DFT results

* LiGa3 (space group Pm-3m): PET-OMat-S (machine-learned potential) average volume per atom 16.9 Å3/atom
* cubic MgZnAl4O8 (space group F-43m), neutral Al-site vacancy (V_Al), 28-atom cell, from the pure elements: DFT (PBE) defect formation enthalpy ΔH_f 11.47 eV
* trigonal Sr2H3I (space group P-3m1), neutral H-site vacancy (V_H) (12-fold site), 24-atom cell: hybrid DFT (HSE06) calculated widest band gap in the vicinity of the Fermi level 2.109 eV, calculated HOMO-LUMO energy gap ΔE_HL 0.410 eV, total spin moment per cell 0.998 Bohr magnetons, highest spin moment of any atom 0.026 Bohr magnetons
* orthorhombic ZrVSi2(100) surface (space group Pmn2_1), 3.7 Å film: PET-OMat-S (machine-learned potential) surface energy σ 1.83 J/m²
* Ni3AgAl4 (space group Cmmm): DFT (PBEsol) electronic density of states near the Fermi level (within about 0.4 eV) 0.326 states/eV per atom
* HfTaC2 (space group P4/mmm), (110) surface, 4.5 Å film: DFT (PBEsol) electronic density of states near the Fermi level (within about 0.2 eV) 0.275 states/eV per atom
* 2H delafossite copper indium oxide, neutral In-site vacancy (V_In), 32-atom cell: DFT (PBEsol) mean radial displacement of the defect's first coordination shell (positive outward) 0.200 angstrom, maximum change in position of a host atom 0.289 angstrom
* cubic strontium difluoride(110) surface (space group Fm-3m), 10.4 Å film: PW91 valence band maximum below the vacuum level 6.51 eV; vs experiment: SrF2 (Fm-3m): ionisation energy = 10.96 eV (printed as work function, counted from valence band top)
* Ga2NP (space group P3m1), O substituting for N (site 1 of 2), 1 in 8: DFT (PBEsol) calculated HOMO-LUMO energy gap ΔE_HL 0.000 eV
* tetragonal Cu5Ag3 (space group I4/mmm): PET-MAD-S 1.6 (machine-learned potential) average volume per atom 13.7 Å3/atom
* monoclinic CrPS4 (chromium phosphorus tetrasulfide) (space group C2/m), neutral P on the Cr site (P_Cr), 36-atom cell: B3LYP calculated widest band gap in the vicinity of the Fermi level 2.155 eV, calculated HOMO-LUMO energy gap ΔE_HL 2.155 eV, total spin moment per cell 15 Bohr magnetons, highest spin moment of any atom 3.007 Bohr magnetons; vs experiment: undoped CrPS4 (C2/m): optical gap = 1.4 eV (optical absorption edge)
* monoclinic MoReSe4 (space group Cm), nanosheet, 1 layer: DFT (r2SCAN) vacuum work function 4.50 eV
* CdZnTe2 (space group R3m), (11-20) surface, 9.0 Å film: HSE06@PBE calculated lowest direct bandgap 2.202 eV
* tetragonal RuPd2NiGe2 (space group P-4m2): DFT-LDA electronic density of states near the Fermi level (within about 0.2 eV) 0.794 states/eV per atom
* WMoAgAl5 (space group P4/mmm), In substituting for Ag, 1 in 4: DFT-LDA unit cell dimension a 3.826 angstrom, c 8.225 angstrom, average distance from the impurity site to the 12 nearest atoms 2.783 angstrom, volume change per atom 0.725 %
* 3C-carborundum(110) surface, 9.2 Å film, hydrogen-capped: DFT (PBE) valence band maximum below the vacuum level 5.14 eV